Q: What does OFR2 give for MoPd3Si5 (space group P3m1)?
A: The DOS near EF (about ±0.2 eV) is 0.465 states/eV per atom.

Q: What does r2SCAN-L give for CdO (space group Pm3̄m, No. 221) (under 6 GPa)?
A: The DOS near EF (about ±0.2 eV) is 0.300 states/eV per atom and the average Fermi velocity is 1.445 10⁵ m/s.

Task: estimate the HSE06 result for NbVPd₆ (space group P6̄m2, No. 187).
Answer: DOS near EF (about ±0.2 eV) 0.292 states/eV per atom, DOS spin polarization near EF 36.66 % and largest atomic spin magnetic moment 2.206 Bohr magnetons

Q: What does PBEsol give for CeCoSi (space group P4/nmm, No. 129) (uniaxial [001] strain of +0.75%) (remark: doubtful)?
A: The DOS near EF (about ±0.2 eV) is 1.623 states/eV per atom.

Task: estimate the PBEsol result for SrAu₂Ga₂ (space group P4/nmm, No. 129).
Answer: DOS near EF (about ±0.2 eV) 0.440 states/eV per atom

Q: What does LDA (VWN) give for NiRhPdGa (space group F-43m)?
A: The DOS near EF (about ±0.2 eV) is 1.250 states/eV per atom, the average Fermi velocity is 1.590 10⁵ m/s, the DOS spin polarization near EF is -52.66 % and the largest atomic spin magnetic moment is 0.480 Bohr magnetons.

Task: estimate the PBEsol result for PdCoO₂ delafossite (+2.4% shear deformation between [11̄00] and [0001]).
Answer: DOS near EF (about ±0.2 eV) 0.170 states/eV per atom, average Fermi velocity 5.032 10⁵ m/s, strain energy Es 1.107 meV per atom and tangential stress 1.458 GPa

Q: What does AM05 give for SrAg₂Ga₃ (space group P6/mmm, No. 191)?
A: The DOS near EF (about ±0.2 eV) is 0.290 states/eV per atom.

Q: What does PBEsol give for Y8ON (space group C2)?
A: The DOS near EF (about ±0.2 eV) is 1.208 states/eV per atom.

Task: estimate the HSE06 result for Zr₂GeP₃ (space group P4̄m2, No. 115) (constrained to the Zr₂GeAs₃ lattice).
Answer: DOS near EF (about ±0.2 eV) 0.294 states/eV per atom

Task: estimate the LDA result for L21 NbCo₂Al (under 8 GPa).
Answer: DOS near EF (about ±0.2 eV) 0.772 states/eV per atom, average Fermi velocity 2.283 10⁵ m/s, DOS spin polarization near EF 2.66 % and largest atomic spin magnetic moment 0.765 Bohr magnetons
Measurements on NbCo2Al (Fm-3m) at ambient pressure find an ordered moment of 0.67 μB (for Co).

Task: estimate the r2SCAN result for HfV2N (space group Cmc21).
Answer: DOS near EF (about ±0.2 eV) 0.754 states/eV per atom

Task: estimate the r2SCAN+rVV10 result for MoCrGaC (space group P3̄m1, No. 164).
Answer: DOS near EF (about ±0.2 eV) 0.682 states/eV per atom

Q: What does PBEsol give for Np₂Rh₂Sn (space group P4/mbm, No. 127) (uniaxial [001] strain of +3%, laterally clamped)?
A: The DOS near EF (about ±0.2 eV) is 2.856 states/eV per atom, the DOS spin polarization near EF is 80.20 %, the largest atomic spin magnetic moment is 3.391 Bohr magnetons, the strain energy Es is 8.913 meV per atom and the stress along the uniaxial loading direction (positive for tension) is 4.624 GPa.

Q: What does LDA give for La2Ir3InSi4 (space group P-4m2) (at 1.5 GPa) (remark: doubtful)?
A: The DOS near EF (about ±0.2 eV) is 0.635 states/eV per atom.

Q: What does v2-sregTM give for SrAuAs (space group P6̄m2, No. 187)?
A: The DOS near EF (about ±0.2 eV) is 0.137 states/eV per atom.

Q: What does HSE06 give for MnWP₂ (space group P6₃/mmc, No. 194)?
A: The DOS near EF (about ±0.2 eV) is 0.295 states/eV per atom and the largest atomic spin magnetic moment is 2.821 Bohr magnetons.

Task: estimate the r2SCAN-L result for VSnS₂Se₂ (space group P3̄m1, No. 164).
Answer: DOS near EF (about ±0.2 eV) 0.291 states/eV per atom, DOS spin polarization near EF 84.48 % and largest atomic spin magnetic moment 1.293 Bohr magnetons

Q: What does HSE06 give for YPd₂Sn₂ (space group I4/mmm, No. 139) (constrained to the YPd₂Ge₂ lattice)?
A: The DOS near EF (about ±0.2 eV) is 0.327 states/eV per atom.

Q: What does PBEsol give for CdIrF₆ (space group R3̄, No. 148)?
A: The DOS near EF (about ±0.2 eV) is 0.859 states/eV per atom, the DOS spin polarization near EF is -97.72 %, the Voigt–Reuss–Hill shear modulus is 13.53 GPa, the isotropic Young's modulus in the Voigt–Reuss–Hill (VRH) scheme is 34.24 GPa, the elastic tensor component C11 is 35.39 GPa and the elastic tensor component C12 is 8.62 GPa.

Task: estimate the PBEsol+SOC result for MgIrRuCoC (space group Pmmm).
Answer: DOS near EF (about ±0.2 eV) 0.712 states/eV per atom

Task: estimate the HSE06 result for Ta₂Co₂SiGe (space group Pm, No. 6).
Answer: DOS near EF (about ±0.2 eV) 0.464 states/eV per atom

Q: What does HSE06 give for Ti₄RuPd (space group P4/mmm, No. 123)?
A: The DOS near EF (about ±0.2 eV) is 0.452 states/eV per atom.

Q: What does HISS give for CoPdAuAgSn₄ (space group Cm, No. 8)?
A: The DOS near EF (about ±0.2 eV) is 0.334 states/eV per atom.